DFT results

We ran DFT-PBEsol on LiAlO2 (space group I-42d) and found that its lowest optical phonon at the zone centre (negative if imaginary) is 291.1 cm⁻¹.
We ran DFT-PBEsol on MgTiCuZn (space group F-43m) and found that its formation energy is -0.11 eV/atom.
When Sr3Al2As3P (space group C2) (uniaxial strain ∥ [100]: -2.4%) is calculated with DFT-HSE06 (remark: without LO-TO splitting), the highest zone-center phonon is 393 cm-1.
We ran DFT-r2SCAN on NbCu3 (space group Pm-3m) and found that its lowest optical phonon at the zone centre (negative if imaginary) is 90.87 cm⁻¹.
When LaGe2Al2 (space group I4/mmm) is calculated with DFT-HSE06, the calculated band gap is 0.00 eV. In experiments on LaGe2Al2 (P-3m1), the band gap is 0 eV (a metal, no gap).
We ran rSCAN on NbW (space group Fd-3m) (uniaxial strain ∥ [001]: -3%) and found that its density of states within about 0.2 eV of the Fermi level is 0.619 states/eV per atom, its mean Fermi velocity is 7.557 10⁵ m/s, its energy relative to the unstrained cell is 15.37 meV/atom and its uniaxial stress, positive in tension is -9.703 GPa.
When MoNi (space group Pmma) (on the lattice of MoIr) is calculated with HSEsol, the calculated band gap is 0.00 eV.
When SnTe (space group P63/mmc) is calculated with r2SCAN-L, the density of states within about 0.4 eV of the Fermi level is 0.197 states/eV per atom.
When Cd4S2SeTe (space group Cm) is calculated with DFT-PBEsol, the lattice constant a is 15.80 Å, the lattice constant b is 4.289 Å, the lattice constant c is 7.397 Å, the density is 5.393 g/cm³, the mean distance to the nearest neighbour is 2.580 Å and the β of the conventional cell is 117.7 °.
When Sn2PbSi (space group C2) is calculated with DFT-r2SCAN, the density of states within about 0.2 eV of the Fermi level is 0.058 states/eV per atom, the shear modulus (Hill average) is 26.00 GPa, the Young's modulus (Hill average) is 65.59 GPa, the Poisson's ratio (Hill average) is 0.261, the longitudinal speed of sound in a polycrystal is 3.639 km/s and the transverse speed of sound in a polycrystal is 2.069 km/s.
We ran PET-OMAD-S (machine-learned potential) on rock-salt PbSe (space group Fm-3m) and found that its shear modulus (Hill average) is 21.63 GPa, its Young's modulus (Hill average) is 56.38 GPa, its elastic constant C11 is 123.7 GPa, its elastic constant C12 is 9.79 GPa, its elastic constant C44 is 9.78 GPa and its Poisson's ratio (Hill average) is 0.303. Measurements on PbSe (Fm-3m) find a shear modulus of 25.3 GPa (300 K, ultrasonic pulse-echo), a Young's modulus of 66.9 GPa (clausthalite), a C11 of 123.7 GPa (300 K), a C12 of 19.7 GPa (rock salt, 77.4 K), a C44 of 15.91 GPa (298 K) and a Poisson's ratio of 0.28.
We ran PBEsol+DMFT on Ti6O (space group P-31m) (uniaxial strain ∥ [0001]: +3.6%) and found that its largest lasting moment of a d shell in the paramagnet is 0.140 μB, its largest instantaneous moment of a d shell is 1.653 μB and its mass enhancement of the quasiparticles is 1.266.
We ran vdW-DF2 on Mn6Se4TeS (space group Cm) and found that its magnetic moment is 2.41 μB/atom.
When KGeAs (space group P3m1) is calculated with DFT-PBEsol, the calculated band gap is 0.27 eV.
When BeZnSnSiP4 (space group I-4) (on the lattice of BeCdSnSiP4) is calculated with DFT-PBEsol, the lowest optical phonon at the zone centre (negative if imaginary) is 109.0 cm⁻¹, the mean electronic relative permittivity is 11.22 and the long-wavelength refractive index (mean over directions) is 3.350.
When SrMgCu2Hg2 (space group P-3m1) is calculated with r2SCAN+SOC, the volume is 21.4 Å³/atom.